HSE03 run on trigonal YPdTl (P31m) finished: density of electronic states g(E) within roughly 0.4 eV on either side of the Fermi level = 0.532 states/eV per atom
PBEsol+SOC run on tetragonal TiNbSi2As2 (P4mm), neutral Nb-on-Ti antisite (NbTi), supercell size: 24 atoms finished: density of electronic states g(E) within roughly 0.4 eV on either side of the Fermi level = 0.280 states/eV per atom
TM run on YbGa2Al2 (I4/mmm) finished: atomic volume = 18.6 Å³ per atom
HSE run on orthorhombic Ni2InSn2 (Pmmn), (100) facet, thickness t = 8.8 Å finished: density of electronic states g(E) within roughly 0.2 eV on either side of the Fermi level = 0.317 states/eV per atom
HISS run on tetragonal Fe3Al4 (I4/mmm), (100) facet, thickness t = 5.9 Å (remark: doubtful: it includes the strain energy of another functional's geometry) finished: surface energy σ = 1.63 J/m²
HSE run on orthorhombic CaGa2Sn (Pnma), (100) facet, thickness t = 10.7 Å finished: WF = 3.70 eV
r2SCAN+rVV10 run on MoRuCoSi3 (R3m), Mn substituting for Mo (4-fold site), 1 in 6 finished: substitution energy E_sub = 0.25 eV
r²SCAN run on monoclinic BaPdIn (C2/m), (001) facet, thickness t = 22.8 Å finished: WF = 2.22 eV
r2SCAN+rVV10 run on Na2ZrGe2O7 (P-1) (remark: doubtful: it includes the strain energy of another functional's geometry) finished: ΔEf = -2.42 eV/atom
LAK run on tetragonal Nb14MoRh (P4/mmm), neutral Nb monovacancy (VNb) (site 2 of 5), pure-element reservoirs, 32-atom supercell (remark: doubtful: it includes the strain energy of another functional's geometry) finished: formation energy = 1.64 eV
HSEsol run on tetragonal Pd4AuCu (P4/mmm), (110) facet, thickness t = 11.7 Å finished: density of electronic states g(E) within roughly 0.2 eV on either side of the Fermi level = 0.579 states/eV per atom
GGA-PBEsol run on orthorhombic AgSbS (Pnma), (100) facet, thickness t = 12.3 Å finished: surface energy σ = 0.28 J/m²
PBEsol+D3(BJ) run on NaHClBr (Cm), (010) surface, 6.6 Å film finished: conduction band minimum below the vacuum level = 1.95 eV
HSEsol run on HfIrCoIn (F-43m), (110) surface, 4.5 Å film (remark: doubtful: it includes the strain energy of another functional's geometry) finished: surface energy σ = 2.08 J/m²
HSE run on GeSi3 (I-42d), (110) surface, 7.8 Å film, hydrogen-capped finished: VBM depth below vacuum = 5.03 eV
GGA-PBEsol run on tetragonal Li2InAlSe4 (I-42m), neutral In monovacancy (VIn), supercell size: 40 atoms finished: calculated largest spacing between adjacent energy levels near the Fermi level = 0.671 eV, calculated energy gap between occupied and unoccupied states = 0.386 eV
MACE-MPA-0 (machine-learned potential) run on tetragonal Hf3ZrFe4 (P4/mmm) (remark: without LO-TO splitting) finished: highest-frequency Γ mode without LO–TO splitting = 241 1/cm
HSE run on trigonal Cs2Sb2Al2O7 (P-3m1), K-for-Cs substitution (KCs), site fraction 1/6 finished: calculated largest spacing between adjacent energy levels near the Fermi level = 4.709 eV, calculated energy gap between occupied and unoccupied states = 4.709 eV
r2SCAN+D3(BJ)-ATM run on trigonal K6O2Se (P-31m) finished: atomic volume = 31.3 Å³ per atom
r2SCAN+rVV10 run on trirutile WV2O6 finished: density of electronic states g(E) within roughly 0.4 eV on either side of the Fermi level = 0.381 states/eV per atom, spin polarization around the Fermi energy = 99.15 %, highest spin magnetic moment among all atomic sites = 1.549 μB; vs experimental value: ordered moment 0.9 μB (for V, neutron powder diffraction)
r²SCAN run on orthorhombic BaLa2S4 (Cmcm), neutral S monovacancy (VS) (next to 3 La), supercell size: 28 atoms (remark: doubtful: the moment doesn't fit the electron count, so bands are partly filled on this k-mesh) finished: total magnetic moment per cell = 1.111 μB, highest spin magnetic moment among all atomic sites = 0.069 μB
GGA-PBEsol run on triclinic La4Co3NiO10 (P-1) finished: density of electronic states g(E) within roughly 0.4 eV on either side of the Fermi level = 0.563 states/eV per atom, spin polarization around the Fermi energy = -74.80 %, highest spin magnetic moment among all atomic sites = 1.530 μB, alloy formation enthalpy from the C2/c parent compounds La2Ni2O5 and La2Co2O5 = 11.52 meV atom⁻¹
HSE12s run on rhombohedral LaScSe2 (R-3m), (11-20) facet, thickness t = 11.9 Å finished: WF = 2.56 eV
r²SCAN run on tetragonal Sr2Pd3AgBi4 (P-4m2) finished: cell length a = 4.813 Å, cell parameter along the c axis = 11.30 Å
DD-PBE0 run on rhombohedral NaBa3SbO6 (R-3c) finished: calculated largest spacing between adjacent energy levels near the Fermi level = 5.631 eV, calculated energy gap between occupied and unoccupied states = 5.631 eV
HSE run on orthorhombic SnSi3Ge4C8 (Fmm2) finished: alloy formation enthalpy from the P-4m2 parent compounds SiGeC2 and SnGeC2 = 13.44 meV atom⁻¹
r²SCAN run on tetragonal AuAgCu2 (P4/mmm), neutral Cu monovacancy (VCu), supercell size: 32 atoms finished: density of electronic states g(E) within roughly 0.4 eV on either side of the Fermi level = 0.267 states/eV per atom
GGA-PBEsol run on HfCoAl (P-62m), (10-10) surface, 11.8 Å film finished: WF = 4.09 eV
GGA-PBEsol run on tetragonal SmCoSb2 (P4/nmm), (100) facet, thickness t = 8.6 Å finished: WF = 3.72 eV
r²SCAN run on orthorhombic Mg6CuGa (Amm2), Mn-for-Mg substitution (MnMg) (site 2 of 4), site fraction 1/24 finished: substitution energy E_sub = 0.11 eV
HSE run on ZrAg4 (Immm), (001) surface, 21.8 Å film finished: WF = 3.37 eV
r²SCAN run on rhombohedral Cr3GaHfSe8 (R3m), neutral Se monovacancy (VSe) (next to 3 Cr), supercell size: 26 atoms finished: average outward breathing displacement of the defect's nearest neighbours = 0.095 Å, max. displacement of host atoms = 0.095 Å